First-principles data

Within PET-OMat-S (machine-learned potential), Ti3Pd4NiSi8 in Pm is found to have a cell volume per atom of 14.6 Å^3/atom.

Within GW (G0W0 from PBE), MgZn2O3 in P-3m1 (at 12 gigapascals) is found to have a calculated energy band gap of 3.63 eV. Experimentally, MgZn2O3 (alloy, P63mc) has a band gap of 3.99 eV (film, optical transmission).

Within LAK, In6N5P in P3m1 (+1.6% biaxial strain in the (0001) plane) is found to have an average DOS within approximately ±0.4 eV of the Fermi level of 0.049 states/eV per atom.

LiF was studied in PBEsol, where its Poisson's ratio νH in the Hill approximation equals 0.210, its longitudinal sound velocity vl (polycrystalline) equals 7.293 km s⁻¹, its aggregate shear-wave velocity VS equals 4.420 km s⁻¹ and its elastic Debye temperature θD equals 726.1 K. In experiments on it, the Poisson's ratio is 0.225, the longitudinal speed of sound is 7.144 km/s (rock salt, 295 K, adiabatic, Hill average from single-crystal constants, ultrasonic pulse), the transverse speed of sound is 4.285 km/s (rock salt, 297 K, adiabatic, Hill average from single-crystal constants, resonance) and the Debye temperature is 735 K (rocksalt, calorimetric, low-temperature limit).

Within PBE+D3(BJ), HfPtS4 in P2/m is found to have a cell parameter a of 5.634 Å, a b lattice parameter of 3.590 Å, a c of 5.862 Å, a ρ_calc of 7.034 g/cm³, a mean NN distance of 2.441 Å and an angle between the a and c axes of the conventional cell of 92.29 °.

Within PBEsol, Al6MoO12 in R-3 is found to have a formation energy of -2.78 eV/atom.

Within optB88-vdW, 1T-NbTe2 in P-3m1 is found to have a cell volume per atom of 27.8 Å^3/atom. As measured, NbTe2 (C2/m) has a volume of 26.20 Å³/atom (diffraction).

Within r2SCAN, SnGeSeTe in R3m is found to have a conduction-band effective mass of 0.23 m_0.

fluorite-type SnO2 in Fm-3m was studied in PBEsol, where its cell volume per atom equals 11.0 Å^3/atom. Experiment gives SnO2 (P42/mnm) a volume of 11.92 Å³/atom (diffraction).

Within PBE, HfAgGa2 in P4/mmm ((001) plane strained biaxially by -1.5%) is found to have a cell volume per atom of 17.3 Å^3/atom.

delta-YH2 was studied in PBEsol (remark: without LO-TO splitting), where its highest optical phonon frequency at Γ equals 1115 1/cm.

Within PBE, TaRe in P4/nmm is found to have a formation energy of -0.16 eV/atom.